DFT results

Calculations on Ti19Ge4N16 in R-3m with DFT (PBEsol) yield a magnetic moment of 0.00 μB per atom. Calculations on orthorhombic CaCdBe(SO4)F4 in Pmma with hybrid DFT (HSE06) yield a calculated direct band gap of 5.97 eV. Calculations on the (100) surface of cubic LuZr3N4 in Pm-3m with DFT-LDA yield a surface formation energy of 1.69 J m-2. Calculations on monoclinic La9Ta2PoO21 in C2/m with r2SCANh yield a mass density of 7.10 g/cm^3 and a formation energy with respect to competing phases of 13 meV atom⁻¹. With r2SCAN+U+rVV10, we obtain for the (110) surface of CuMoO4-III in P-1 a surface formation energy of 0.89 J m-2. With an estimate of Ce³⁺'s light (PBEsol ΔSCF and a learned potential's force constants, scaled to measurement), we obtain for tetragonal Li16BaLa7Al7SiO32 in I-4 a predicted energy of the 5d–4f luminescence of Ce³⁺ of 3.05 eV. Calculations on hexagonal Mg2Pd6B in P-62m with DFT (r2SCAN) yield a V/N of 14.2 Å³ per atom. Calculations on cubic Ta6RhGa in Pm-3 with DFT (r2SCAN) yield a V/N of 17.1 Å³ per atom.